First-principles data

We ran r²SCAN on Li2TlCuCl4 (I-42m) and found that its volumetric mass density is 3.81 g/cm3, its E_hull (compound itself excluded from the hull) is 69 meV per atom and its atomization energy per atom is 3.21 eV/atom.
We ran HSE06 on NaPS3 (Cc) and found that its cell volume per atom is 25.2 Å^3/atom.
We ran r²SCAN on Li2CuAlP2 (P-4m2) and found that its net spin moment is 0.00 Bohr magnetons per atom.
When As2O2S (Pmn21) is calculated with rev-vdW-DF2, the net spin moment is 0.00 Bohr magnetons per atom.
We ran r²SCAN+rVV10 on HfBaTl2Te4 (I-42m) and found that its E_form is -0.95 eV/atom.
When FeCsO2 (Ima2) is calculated with HSE06, the largest site-resolved magnetic moment is 3.71 Bohr magnetons, the magnetic polarization J is 0.00 T and the energetic preference for ferromagnetism over the lowest-lying alternative ordering is -337 meV per magnetic atom. In experiments on FeCsO2 (Pbca), the ordered moment is 3.9 μB (for Fe, neutron powder diffraction).
When Ba5Fe11O23B (R3) is calculated with r²SCAN, the cell volume per atom is 14.6 Å^3/atom.
When BeSrNCl (Cmce) is calculated with r²SCAN, the shear modulus μ is 40 GPa and the Young's modulus (Y) is 99 GPa.
We ran PBE on ScYSeS (P3m1) and found that its E_form is -1.76 eV/atom.
We ran r²SCANh on Ti2MnCl6 (P-31m) and found that its E_form is -1.87 eV/atom.
When HfAuGa (P-6m2) is calculated with PBE, the shear modulus μ is 50 GPa and the Young's modulus (Y) is 133 GPa.
We ran r²SCAN, on the structure from HSE06 on Cu2ZnB2S5 (P1) and found that its high-frequency dielectric constant calculated with r2SCAN is 7.31.
When Fe2AgAsO6 (C2) is calculated with PBE, the largest site-resolved magnetic moment is 3.27 Bohr magnetons, the magnetic polarization J is 0.00 T and the energetic preference for ferromagnetism over the lowest-lying alternative ordering is -476 meV per magnetic atom.
When BeGeF4 (P21/m) is calculated with r²SCAN, the volumetric mass density is 3.24 g/cm3, the E_hull (compound itself excluded from the hull) is 38 meV per atom and the atomization energy per atom is 4.67 eV/atom.
When MnPdF5 (C2/c) is calculated with r²SCAN+U, the volumetric mass density is 4.60 g/cm3 and the E_hull (compound itself excluded from the hull) is 35 meV per atom.
When K2PtBr4 (P4/mmm) (compare: mixture) is calculated with PBEsol, the band gap calculated with the PBEsol functional is 1.43 eV.
We ran r²SCAN+U on FeMnO3 (Ibca) and found that its cell volume per atom is 10.5 Å^3/atom.
We ran r²SCAN on Pd4Sn7Bi (R3m) and found that its shear modulus μ is 19 GPa and its Young's modulus (Y) is 54 GPa.
When ErHoN2 (R-3m) is calculated with r²SCAN+rVV10, the E_form is -2.12 eV/atom.
When MnFe2F6 (P42/mnm) is calculated with a study of an altermagnet's splitting in HSE06 (with r²SCAN+U's k-mesh correction) (remark: from a coarse k-mesh), the average altermagnetic spin splitting (HSE06) is 0.016 eV.
We ran r²SCAN+U on WCsF6 (P-1) (remark: the magnetic order is undecided) and found that its net spin moment is 0.12 Bohr magnetons per atom.
When LiGe2N3 (Cmc21) is calculated with r²SCAN (remark: without LO-TO splitting), the maximum zone-center phonon frequency (no LO-TO splitting) is 880 1/cm.
When Fe2Ca3O5Br2 (I4mm) is calculated with r²SCAN+rVV10, the E_form is -2.33 eV/atom.
When La3Pt2Sn3 (Cmcm) is calculated with r²SCAN, the volumetric mass density is 9.16 g/cm3, the E_hull (compound itself excluded from the hull) is 88 meV per atom, the atomization energy per atom is 5.13 eV/atom and the total density of states (TDOS) at E_F is 0.62 per eV per atom.
When CrRb2O3 (Cmcm) is calculated with r²SCAN+U, the energetic preference for ferromagnetism over the lowest-lying alternative ordering is -86.4 meV per magnetic atom.
When RuGd (Pm-3m) is calculated with r²SCAN, the largest site-resolved magnetic moment is 7.10 Bohr magnetons, the magnetic polarization J is 2.08 T, the abs(P(E_F)) is 7 % and the energetic preference for ferromagnetism over the lowest-lying alternative ordering is 12.2 meV per magnetic atom.
When Ir7Gd3B2 (R-3m) is calculated with r²SCAN, the largest site-resolved magnetic moment is 7.11 Bohr magnetons, the magnetic polarization J is 1.31 T, the abs(P(E_F)) is 2 % and the energetic preference for ferromagnetism over the lowest-lying alternative ordering is 11 meV per magnetic atom.
We ran r²SCAN on Ca2AlNbO6 (P21/c) and found that its energy released on reacting with solid Si is 1.34 eV per Si atom and its relative mass increase Δm/m_0 for the first Si uptake step is 4.7 %.
We ran PBE on Pd2RuSc6 (P-62m) and found that its net spin moment is 0.00 Bohr magnetons per atom.
When Ni2CaC (P6422) is calculated with r²SCAN, the volumetric mass density is 5.57 g/cm3, the E_hull (compound itself excluded from the hull) is 74 meV per atom, the atomization energy per atom is 4.87 eV/atom and the total density of states (TDOS) at E_F is 0.24 per eV per atom.
We ran BEEF-vdW against the same mixture on Lu2NBr2 (P-3m1) (compare: mixture) and found that its formation energy from competing phases (BEEF-vdW) is 66 meV per atom.
We ran r²SCAN on Cu2Ca (P6/mmm) and found that its calculated electronic band gap is 0.00 eV.